hybrid DFT (HSE06) gives AgHfS4Sc (Imma, No. 74) (uniaxial [010] strain of -3%, laterally clamped) a theoretical smallest direct gap of 1.609 eV, an energy relative to the unstrained cell of 7.225 meV/atom and a uniaxial stress, positive in tension of -3.427 GPa.

evGW0@r2SCAN gives Hf2S8SnZr (P2/m, No. 10) a theoretical smallest direct gap of 1.779 eV.

SCAN+rVV10 gives CdPbSSe (R-3m, No. 166) a theoretical smallest direct gap of 1.052 eV.

DFT (r2SCAN) gives GeO4Si (Fdd2, No. 43) (uniaxially strained by -1.5% along [001]) a theoretical smallest direct gap of 5.189 eV.

B3LYP predicts that C14H12Cl6Si2 (P-1) (+1% biaxial strain in the (001) plane) has a theoretical smallest direct gap of 5.634 eV.

Measurements on SZn (P63mc) find a band gap of 3.91 eV (2H, 2 K, gap at Gamma) and a hole mass of 1.4 m_e (along c, top). hybrid DFT (HSE06) gives hexagonal SZn a theoretical smallest direct gap of 3.359 eV and a hole mass (harmonic mean over directions) of 0.440 m_e.

Experimentally, unstrained HfO2 (phase not stated) has a smallest direct gap of 5.9 eV. hybrid DFT (HSE06) gives OII-HfO2 (uniaxial [010] strain of +2%, laterally clamped) a theoretical smallest direct gap of 5.120 eV and a median energy of the optical transitions of 10.44 eV.

M08-SO predicts that C4F6 (R-3m) (at 6 GPa) has a theoretical smallest direct gap of 10.66 eV.

As measured, CdCu2S4Sn (I-42m) has a band gap of 1.38 eV (tetragonal). PBEsol+D3(BJ) gives stannite CdCu2S4Sn (remark: doubtful: the gap is so narrow that the bands may be crossed or inverted) a theoretical smallest direct gap of 0.112 eV.

HSE06+D3 predicts that Al3In3Se2Te4 (Cm, No. 8) (-1% equibiaxial strain in (001)) has a theoretical smallest direct gap of 1.925 eV, an energy relative to the unstrained cell of 0.984 meV/atom and a mean in-plane stress, positive in tension of -0.495 GPa.

HSE03 predicts that Al5As4P (Imm2, No. 44) (in the unit cell of Ga5PAs4) has a theoretical smallest direct gap of 1.933 eV.

HSE06+D3(BJ) predicts that BrI (Cmcm, No. 63) (Cmc2₁ starting structure) has a theoretical smallest direct gap of 2.224 eV.

HSE06+D3(BJ) gives C4H5N2O3P (P21/c) (at 1 GPa) a theoretical smallest direct gap of 3.866 eV.

rVV10 gives C5H13Cl3N2Zn (P21, No. 4) (at a pressure of 2 GPa) a theoretical smallest direct gap of 5.026 eV.

In the lab, LuO4V (I41/amd) shows an optical gap of 3.76 eV (at an unstated temperature, by optical absorption, on a single crystal). DD-PBE0 predicts that zircon-type LuO4V (I41/amd, No. 141) (uniaxial [110] strain of +1%, laterally clamped) has a theoretical smallest direct gap of 4.946 eV.

TM gives MgLa2HfO6 (R-3) a theoretical smallest direct gap of 4.654 eV.

DSH gives NaO2Y (R-3m, No. 166) a theoretical smallest direct gap of 7.445 eV.

HSE06+D3 gives Br (Cmce, No. 64) (at a pressure of 1 GPa) a theoretical smallest direct gap of 2.890 eV and a hole mass (harmonic mean over directions) of 0.611 m_e.

hybrid DFT (HSE06) gives Pb2S3 (C2/c) a theoretical smallest direct gap of 1.605 eV.

N12-SX predicts that AgCNO (Cmcm, No. 63) (at a pressure of 4 GPa) has a theoretical smallest direct gap of 2.966 eV.

hybrid DFT (HSE06) predicts that CuNaSe (P63/mmc, No. 194) has a theoretical smallest direct gap of 1.184 eV.

WC gives AgF2H (P63/mmc, No. 194) (+1.6% equibiaxial strain in (0001)) a theoretical smallest direct gap of 1.624 eV.

hybrid DFT (HSE06) predicts that F6PtTl2 (P-3m1, No. 164) has a theoretical smallest direct gap of 3.964 eV.

r2SCAN+D3(BJ) predicts that HfSn2S4Se2 (P-3m1) has a theoretical smallest direct gap of 1.581 eV.

GW (G₀W₀@r2SCAN) gives O8P2Zn3 (P-1, No. 2) (uniaxially strained by -1.5% along [010]) a theoretical smallest direct gap of 6.393 eV.

hybrid DFT (HSE06) gives ZnAl2O4 spinel (Fd-3m) (+3.6% biaxial strain in the (111) plane) a theoretical smallest direct gap of 5.158 eV, a hole mass (harmonic mean over directions) of 0.881 m_e, an energy relative to the unstrained cell of 33.12 meV/atom and a mean in-plane stress, positive in tension of 14.93 GPa.

hybrid DFT (HSE06) gives In4Al3As4P3 (R3m) (at 1.5 GPa) a theoretical smallest direct gap of 1.359 eV.

HSE06+D3 predicts that C9H11NO3 (P1, No. 1) has a theoretical smallest direct gap of 4.724 eV.

DD-r2SCANH predicts that AgO7S2Ta (Cmcm, No. 63) has a theoretical smallest direct gap of 4.488 eV and a median energy of the optical transitions of 10.47 eV.

r2SCANh gives InWN3 (Pmc21) a theoretical smallest direct gap of 1.939 eV and a median energy of the optical transitions of 4.752 eV.

N12-SX gives CsTlZn2Sb2 (P-3m1) a theoretical smallest direct gap of 0.768 eV.

hybrid DFT (HSE06) gives Na2O4SbTl (I-42m, No. 121) a theoretical smallest direct gap of 3.827 eV and a hole mass (harmonic mean over directions) of 1.403 m_e.